Calculated properties

formula & symmetry & case & experiment & method & remark & result \\
\hline
TiPtCu4 & No. 216 & +1.5% shear strain between [110] and [001] & - & GGA-PBEsol & - & lowest optical-branch frequency at the BZ center (negative for an imaginary mode) 75.42 cm⁻¹ \\
InGaAsSb & No. 99 & -0.75% biaxial strain in the (001) plane & - & HSE & - & volume per atom 25.7 A^3/atom \\
Pt3Mg & No. 65 & - & - & r²SCAN-L & - & average DOS within approximately ±0.2 eV of the Fermi level 0.729 states/eV per atom; average electron speed at the Fermi level 4.938 10⁵ m/s \\
In2AlP2Sb & No. 156 & - & - & PBEsol+D3(BJ) & - & average DOS within approximately ±0.2 eV of the Fermi level 0.063 states/eV per atom \\
RbKTl2Br4 & No. 10 & - & - & r²SCAN & - & frequency of the highest optical mode at Γ in the computed cell 112.2 cm⁻¹ \\
BaGeO & No. 166 & - & - & GGA-PBEsol & - & volume per atom 24.5 A^3/atom \\
LaNiBN & No. 129 & - & - & GGA-PBEsol & - & bulk modulus B_0 167 GPa \\
RbBa2TaO5 & No. 71 & - & - & r²SCAN+D3(BJ)-ATM & doubtful & electron band mass 1.30 m_0 \\
Ti2Sn3C5 & No. 156 & - & - & r²SCAN-L & - & E_form 0.25 eV atom⁻¹ \\
CuInBr4 & No. 82 & - & - & GGA-PBEsol & doubtful & static ε_r 6.6 \\
Ti2Ru & No. 164 & - & - & HSE & - & E_form -0.65 eV atom⁻¹ \\
PbSi2CGe2 & No. 156 & +1% biaxial strain in the (11-20) plane & - & r²SCAN+rVV10 & - & volume per atom 20.5 A^3/atom \\
SiGe4C & P3m1 & +2.25% uniaxial strain along [1-100] & - & PET-MAD-S 1.6 (machine-learned potential) & - & E_strained − E_unstrained 3.512 meV/atom; uniaxial tensile stress (negative in compression) 2.705 GPa \\
CuNiSn & No. 131 & - & - & r²SCAN & - & average DOS within approximately ±0.2 eV of the Fermi level 0.408 states/eV per atom \\
Cd4ZnS3Se2 & No. 44 & - & - & r²SCAN0 & - & calculated E_g 2.67 eV \\
LiYS2 & No. 156 & - & - & GGA-PBEsol & - & E_form -1.89 eV atom⁻¹ \\
silver nitrate & No. 167 & - & AgNO3 (Pbca): volume = 12.97 Å³/atom (diffraction) & mBEEF & - & volume per atom 14.0 A^3/atom \\
Pt5InP & No. 123 & - & - & MACE-MPA-0 (machine-learned potential) & - & E_form -0.45 eV atom⁻¹ \\
YTi2N3 & I4/mmm & at 4.5 GPa & - & HSE & - & average DOS within approximately ±0.2 eV of the Fermi level 0.278 states/eV per atom \\
Li3VSe2Te2 & No. 35 & - & - & GGA-PBEsol & doubtful & average high-frequency dielectric constant 4.501; n_∞ (orientational average) 2.122 \\
Zr2CoSi2 & No. 12 & -0.8% uniaxial strain along [010] & - & MS-PBEl & - & average DOS within approximately ±0.2 eV of the Fermi level 0.686 states/eV per atom \\
Mg2Cd2Zn2Te5Se & No. 5 & - & - & HSE & - & electron band mass 0.14 m_0 \\
Ba2LiO3 & No. 71 & - & - & r²SCAN & - & average DOS within approximately ±0.2 eV of the Fermi level 1.433 states/eV per atom \\
TiNb3C4 & No. 221 & - & - & HSE & - & calculated E_g 0.00 eV \\
Sc2CoIn & No. 123 & -1.5% biaxial strain in the (100) plane & - & r²SCAN+SOC & - & magnetic moment per atom 0.24 Bohr magnetons per atom \\
Y2LuAlS6 & R3 & - & - & GGA-PBEsol & - & lowest optical-branch frequency at the BZ center (negative for an imaginary mode) 83.31 cm⁻¹; average high-frequency dielectric constant 6.954; n_∞ (orientational average) 2.637; extraordinary minus ordinary refractive index -0.013 \\
Ti2MoNbC4 & P4mm & - & - & LDA & doubtful: it includes the strain energy of another functional's geometry & E_form -0.68 eV atom⁻¹ \\
indium monosulfide & No. 58 & - & - & GGA-PBEsol & doubtful: it relaxed to a cell whose proportions differ from the given one's by over 8% & bulk modulus B_0 34 GPa \\
Ga4PBi2Sb & No. 160 & - & - & GGA-PBEsol & - & volume per atom 27.9 A^3/atom \\
Li6AsSb & P-6m2 & - & - & GGA-PBEsol & - & Debye temperature from elastic wave velocities 389.7 K \\
Ag2HfCl2Br4 & No. 12 & - & - & GGA-PBEsol & - & static ε_r 10.2 \\
KSr2O6I & No. 148 & +1.5% biaxial strain in the (11-20) plane & - & r²SCAN & - & n_∞ (orientational average) 1.752 \\